Simulation summary

According to Boltzmann equation in the hybrid HSE06, Be2NiO3 (P-4m2) (temperature: 300) has an orientationally averaged κph at room temperature from the BTE with HSE06 force constants of 114.93 W/(m·K), a lattice contribution to the thermal conductivity at room temperature, minimized over direction (Boltzmann equation, HSE06 hybrid functional) of 41.66 W/(m·K), a κL,max/κL,min at room temperature (HSE06, BTE) of 3.64, an average phonon broadening relative to mode frequency at room temperature from the BTE with the HSE06 hybrid functional of 0.22 % and a fractional contribution of the wave-like channel to κph at room temperature (BTE, HSE06 force constants) of 0.17 %.

As measured, LaAlO3 (R-3c) has a thermal conductivity of 11.5 W/(m K) (295 K, dc heated bar). At the Boltzmann equation in the hybrid HSE06 level, rhombohedral LaAlO3 (R-3c) (temperature: 300, grain: 20) shows an orientationally averaged κph at room temperature from the BTE with HSE06 force constants of 9.09 W/(m·K), a lattice contribution to the thermal conductivity at room temperature, minimized over direction (Boltzmann equation, HSE06 hybrid functional) of 8.33 W/(m·K), a κL,max/κL,min at room temperature (HSE06, BTE) of 1.27, an average phonon broadening relative to mode frequency at room temperature from the BTE with the HSE06 hybrid functional of 2.18 %, a fractional contribution of the wave-like channel to κph at room temperature (BTE, HSE06 force constants) of 7.89 % and a HSE06 mean lattice thermal conductivity κ_lat at room temperature including boundary scattering in 20 nm grains of 6.1 W/(m·K).